* Na11AgAl4F24 (R3): r2SCAN, of the electrons alone, at long wavelengths optical anisotropy Δn 0.001, refractive index (RI) 1.376
* Pb₇Mn₂Si₆O₂₁ (R3c): r2SCAN bulk modulus K 54 GPa
* LaNdO₂Te (I4mm): HSE06 (remark: 4f levels left out) calculated minimum vertical gap between the valence and conduction bands 3.01 eV
* GeS (Cmc21): r2SCAN r2SCAN high-frequency relative permittivity 6.55 [experimental value: GeS (Pnma): electronic permittivity = 14.8 (along c)]
* ScZrTc₄ (F4̄3m), spin-orbit: if heavy: anisotropic Eliashberg theory in r2SCAN superconducting transition temperature from anisotropic Eliashberg theory in r2SCAN, including any correction for spin-orbit coupling 20.3 K
* scheelite-type strontium molybdate (I4₁/a): r2SCAN mass density 4.69 g/cm³, energy above the lowest-energy combination of other phases -256 meV atom⁻¹, energy of cohesion 5.90 eV/atom [experimental value: density = 4.662 g/cm³ (scheelite)]
* Pa₂Fe₃Co (Cmcm): r2SCAN shear modulus μ 44 GPa, tensile modulus 118 GPa
* Ti6NbN7 (R-3), no spin: r2SCAN mass density 5.87 g/cm³, energy of cohesion 6.68 eV/atom, DOS at EF 0.394 per eV per atom
* Dy₂MgTiO₆ (Pm): r2SCAN bulk modulus K 153 GPa
* Zr₆ON₂ (Pnnm): r2SCAN shear modulus μ 93 GPa, tensile modulus 235 GPa
* ZnHfN2 (Pna21): r2SCAN (remark: without LO-TO splitting) highest phonon wavenumber at q = 0 (without LO–TO splitting) 744 cm^-1
* Ba₄CaSb₃O₁₂ (Im3̄m): r2SCAN V/N 14.8 Å3/atom
* Mg3Nb2N5 (C2/m): Meep, on r2SCAN wire-grid PER at 193 nm 38.7 dB, wire-grid transmittance T at λ = 193 nm 25 %
* gallium β-alumina (GaAl₁₁O₁₇): HSE06 calculated minimum vertical gap between the valence and conduction bands 5.65 eV
* Ba2NiTeO6 (C2/m), (11-1) surface: r2SCAN+U ionisation energy 4.75 eV
* CsScBr₄ (P2₁/c): HSE06 V/N 39.6 Å3/atom